Calculated properties

| Compound | Symmetry | Case | Functional | Remark | Volume per atom [Å^3/atom] | experimental value |
|---|---|---|---|---|---|---|
| ZnGaAsS | R3m | +1.6% biaxial strain in the (0001) plane | r2SCAN+D3(BJ)-ATM | - | 21.5 | - |
| ScInAlN3 | P3m1, No. 156 | -2.4% strain applied along the [0001] axis | SevenNet-l3i5 (machine-learned potential) | - | 13.6 | - |
| P | R-3m | - | HSE06+D3 | - | 28.5 | P (Cmce): volume = 19.03 Å³/atom (293 K, diffraction) |
| Cs2Ag2ZrSe4 | C222, No. 21 | C222 ordering, 100% unlike pairs | DFT-HSE06 | - | 32.9 | - |
| PdZrF6 | R-3, No. 148 | pressure: 3 GPa | DFT-PBEsol | - | 13.5 | - |
| Co2PtAl4 | C2/m, No. 12 | R-3m ordering, 100% unlike pairs | DFT-r2SCAN | - | 13.4 | - |
| Dy2FeRu3Si4 | C222, No. 21 | - | DFT-PBEsol | - | 15.8 | - |
| PtAu5 | P-62m | -3% uniaxial strain along [1-100] | DFT-r2SCAN | - | 17.1 | - |
| TaRuCoGa | F-43m | +2% biaxial strain in the (111) plane | DFT-r2SCAN | - | 14.3 | - |
| Mg5Ir6Al | Immm, No. 71 | - | HISS | - | 14.2 | - |
| Ta3W2Mo3 | Imm2, No. 44 | - | DFT-PBEsol | - | 16.2 | - |
| S | R-3, No. 148 | pressure: 1.5 GPa | HSE06+D3 | - | 22.4 | S (R-3) at ambient pressure: volume = 23.56 Å³/atom (183 K, diffraction) |
| MgZn2SeTe2 | P3m1, No. 156 | - | DFT-r2SCAN | - | 27.9 | - |
| TaNb2W5 | Cmcm | - | DFT-r2SCAN | - | 16.6 | - |
| CoCu3Al | I4mm | - | SevenNet-l3i5 (machine-learned potential) | doubtful: it relaxed to a cell whose proportions differ from the given one's by over 8% | 12.3 | - |
| CTe2 | Pbcn | +1.2% biaxial strain in the (001) plane | HSE06+D3 | - | 39.3 | - |
| Mg3P2O8 | Cmce, No. 64 | - | DFT-r2SCAN | - | 9.8 | Mg3P2O8 (P21/c): volume = 10.99 Å³/atom (diffraction) |
| Sc4InY2P7 | R-3m, No. 166 | pressure: 4.5 GPa | DFT-PBEsol | - | 18.8 | - |
| Zr3TaPt4Pd8 | I4/mmm | - | DFT-PBEsol | - | 15.6 | - |
| Al2NP | Cm | - | PET-OMat-S (machine-learned potential) | - | 15.0 | - |
| C6H11NSe5 | P1, No. 1 | pressure: 2 GPa | rVV10 | - | 11.6 | - |
| β-PbO | - | -0.8% strain applied along the [001] axis | rev-vdW-DF2 | - | 19.6 | unstrained PbO (Pbcm): volume = 19.22 Å³/atom (diffraction) |
| Ba2Si3O8 | P21 | -1.5% biaxial strain in the (001) plane | DFT-r2SCAN | - | 15.4 | unstrained Ba2Si3O8 (P21): volume = 15.67 Å³/atom (diffraction) |
| pre-perovskite PbTiO3 | I4/m, No. 87 | pressure: 20 GPa | DFT-PBEsol | - | 11.9 | PbTiO3 (I4/m) at ambient pressure: volume = 14.65 Å³/atom (293 K, diffraction) |